rhombohedral Cd4HgTe5 [R3m]
functional: r2SCAN meta-GGA
largest eigenvalue of κ_lat (r2SCAN, phonon BTE, T = 300 K): 1.66 W/mK

Mg3SeS2 [Cc]
functional: G0W0@r²SCAN
computed G0W0 band gap used for the scissor correction of the spectrum: 5.13 eV
computed fundamental band gap from G₀W₀: 5.13 eV

CdAlSbSe [Pmn21]
functional: r²SCAN+rVV10
shear modulus: 22 GPa
Young's modulus E: 59 GPa

La2ZrO5 [Pnma]
functional: HSE06 hybrid DFT
computed energy gap: 5.56 eV

NiAs-type titanium monoantimonide
functional: revTPSS
net magnetization: 0.00 Bohr magnetons per atom

Bi2SiO5 [Cmc21]
functional: HSE06 hybrid DFT
computed smallest direct gap: 4.06 eV
computed energy gap including spin-orbit interaction: 3.73 eV
crystal density: 7.74 g cm⁻³
energy relative to the most stable decomposition products: 22 meV/atom

monoclinic Ni2CoP2O8 [P21]
functional: r²SCAN+U, with HSE06's ε∞
low-frequency dielectric constant: 6.6

CdBe4Te5 [I-4m2]
functional: r²SCAN+rVV10
crystal density: 5.31 g cm⁻³
energy relative to the most stable decomposition products: 34 meV/atom
energy of cohesion: 3.38 eV/atom

PbCl2-type barium bromide chloride
functional: full matrix elements in PBEsol, on HSE06's bands
electron mobility μe (full matrix elements): 8 cm²/Vs
full-matrix-element hole mobility: 1 cm²/Vs

cubic AlIn7As8 [F-43m]
functional: r²SCAN+rVV10
shear modulus: 30 GPa
Young's modulus E: 78 GPa

CaTe3O8 [C2/c]
functional: HSE06 hybrid DFT
computed smallest direct gap: 3.77 eV

monoclinic Sc3YO6 [P21/m]
functional: G0W0 with spin-orbit coupling
computed energy gap: 4.91 eV

rhombohedral Zn4SeS3 [R3m]
functional: HSE06 hybrid DFT
computed energy gap: 2.72 eV

tetragonal Cu2CaBaO4 [P4/mmm]
functional: Boltzmann equation in r²SCAN+U
remark: without scattering by spins
ratio of maximum to minimum directional lattice thermal conductivity at 300 K from the Boltzmann transport equation with r2SCAN+U: 2.53
lowest directional κL at 300 K (r2SCAN+U, phonon BTE): 3.00 W/mK
r2SCAN+U BTE lattice thermal conductivity κ_lat at 300 K, averaged over x, y and z: 6.07 W/mK
κl,avg at T = 300 K and grain size d = 50 nm from r²SCAN+U: 4.2 W/mK

orthorhombic Nb2CaO4 [Pbcm]
functional: HSE06 hybrid DFT
net magnetization: 0.00 Bohr magnetons per atom

orthorhombic Ga4Ni4Y3 [Immm]
functional: r²SCAN, quasi-harmonic to first order
αV/3 at 300 K (r2SCAN): 13.54 ×10⁻⁶ K⁻¹
average linear thermal expansion coefficient from 300 to 1000 K calculated with r2SCAN: 14.1 ×10⁻⁶ K⁻¹
r2SCAN Grüneisen parameter γ at 300 K: 1.82
r2SCAN thermal pressure coefficient at 300 K: 4.31 MPa/K

orthorhombic LaAsTe [Pnma]
functional: r²SCAN+rVV10
crystal density: 6.62 g cm⁻³
energy relative to the most stable decomposition products: -57 meV/atom
energy of cohesion: 4.77 eV/atom

Ruddlesden–Popper Ti3La2K2O10
functional: HSE06 hybrid DFT
computed energy gap: 3.58 eV
expt.: band gap = 3.58 eV (powder)

tetragonal Sn2Sc2Sr2O [I4/mmm]
functional: HSE06 hybrid DFT
crystal density: 4.88 g cm⁻³
energy relative to the most stable decomposition products: -18 meV/atom

NaFeO2 [I-42d]
functional: r²SCAN+U
net magnetization: 0.00 Bohr magnetons per atom
expt.: NaFeO2 (R-3m): saturation moment per atom = 1.25 μB (in a saturating field, pulsed-field magnetization to 25 T)

tetragonal calcium squarate [I41/amd]
functional: AMSET (on r²SCAN's bands)
electron mobility in the photodiode: 2.0 cm²/Vs
photodiode hole mobility μh: 1.2 cm²/Vs

tetragonal SnMgSc [I4/mmm]
functional: r2SCAN meta-GGA
r.m.s. velocity on the Fermi surface: 4.78 10⁵ m/s

Ba8HfTi7O24 [I4mm], (101) surface
functional: r²SCAN+rVV10
E_surf: 1.54 J m-2

tetragonal zinc cyanamide [I-42d], temperature: 300, grain: 20, mass of: Zn, mass: 14.0
functional: Boltzmann equation in r²SCAN, with Zn's mass set to 14
wave-like tunneling fraction of the lattice thermal conductivity at 300 K from the Boltzmann transport equation in r2SCAN with the mass of one element altered: 5.94 %
Γ_4ph/Γ_total of heat-carrying phonons at 300 K (r2SCAN, BTE, mass of one element changed): 37.7 %
mean free path Λ50 at which the normalized cumulative κ_lat reaches 0.5 (r²SCAN BTE, one element's mass modified, T = 300 K): 40.5 nm
κph,a (300 K, r2SCAN BTE, modified mass for one atomic species): 7.32 W/mK
r2SCAN lattice thermal conductivity κ_lat in the b direction at 300 K from the Boltzmann transport equation with one element's mass altered: 7.32 W/mK
c-axis lattice thermal conductivity at 300 K from the Boltzmann transport equation in r2SCAN with the atomic mass of one element altered: 9.29 W/mK

monoclinic Bi2BaO4 [C2/m]
functional: Boltzmann equation in r²SCAN+rVV10
proportion of κL due to wave-like phonon tunnelling at 300 K (Boltzmann equation, r2SCAN): 13.03 %
anisotropy factor κ_lat(max)/κ_lat(min) at T = 300 K from the BTE with the r2SCAN meta-GGA: 5.53
lowest directional κL at 300 K (r2SCAN+vdW): 0.92 W/mK
mean relative phonon linewidth at 300 K (dispersion-corrected r2SCAN): 3.7 %
BTE-calculated mean phonon thermal conductivity κph at 300 K using the r²SCAN functional: 2.44 W/mK

hexagonal Ni3Li5N3 [P-62m]
functional: phonons alone in r²SCAN, at 300 K
electron λ_mfp (300 K, r2SCAN, any SOC correction applied): 42.3 nm
phonon-limited electrical resistivity at 300 K: 2.77 μΩ-cm

CuAu-type BiLi (100) surface
functional: r²SCAN+rVV10
E_vac − EF: 3.93 eV

Ba4Zr3TiO12 [P4/mmm]
functional: r²SCAN with the gap of HSE06, with independent particles
extinction coefficient k of the film at 532 nm: 0.00
n (film, λ = 532 nm): 2.16

NaGdTi2O6 [Pmn21]
functional: Boltzmann equation in r²SCAN
remark: without scattering by spins
anisotropy factor κ_lat(max)/κ_lat(min) at T = 300 K from the BTE with the r2SCAN meta-GGA: 1.34
smallest principal value of the lattice thermal conductivity tensor at 300 K calculated with the r²SCAN functional: 2.99 W/mK
BTE-calculated mean phonon thermal conductivity κph at 300 K using the r²SCAN functional: 3.41 W/mK

RbBiTe2 [R-3m], (10-14) surface
functional: r²SCAN+rVV10
VBM depth below vacuum: 4.69 eV

Cu2ZnSiS4 [Pc]
functional: HSE06 hybrid DFT
computed smallest direct gap: 3.06 eV
expt.: Cu2ZnSiS4 (wurtz-stannite, Pmn21): smallest direct gap = 3.48 eV (single crystal, E parallel to c, extrapolated to 0 K, piezoreflectance)

orthorhombic HgMg4S5 [Cmc21]
functional: r2SCAN meta-GGA
net magnetization: 0.00 Bohr magnetons per atom